First-principles data

Ta$_3$GeSn$_2$ (No. 156)
functional: SCAN
V/N: 22.3 Å^3/atom

NaSrP (No. 189), -1% biaxial strain in the (0001) plane
functional: PET-MAD-S 1.6 (machine-learned potential)
V/N: 24.9 Å^3/atom

AgSO$_3$ (No. 11)
functional: PBE+D3(BJ)
reciprocal of the direction-averaged inverse hole effective mass: 2.345 m₀

SnSi$_5$Ge$_6$ (No. 5), +1% biaxial strain in the (010) plane
functional: PBEsol
remark: doubtful: the gap is so narrow that the bands may be inverted
reciprocal of the direction-averaged inverse hole effective mass: 0.109 m₀

VSn$_2$S$_5$Se (No. 156)
functional: rev-vdW-DF2
unit-cell edge length a: 3.585 Å
unit-cell parameter c: 17.55 Å
crystal density: 4.486 g/cc
average nearest-neighbor distance: 2.531 Å
shortest Sn–neighbor distance in the first coordination shell: 2.566 Å
longest Sn bond length in the first coordination shell: 2.569 Å

ZnGeP$_2$ (No. 160)
functional: r2SCAN
calculated band gap: 0.00 eV
measured: ZnGeP2 (I-42d): band gap 2.0 eV (single crystal, absorption edge and electroreflectance)

SnSi4Ge5 (Cm)
functional: PBEsol
unit-cell edge length a: 20.79 Å
b lattice parameter: 3.992 Å
unit-cell parameter c: 5.650 Å
crystal density: 4.371 g/cc
average nearest-neighbor distance: 2.411 Å
conventional-cell β: 105.7 deg

Tl$_2$IBr (No. 123)
functional: PBEsol
V/N: 38.3 Å^3/atom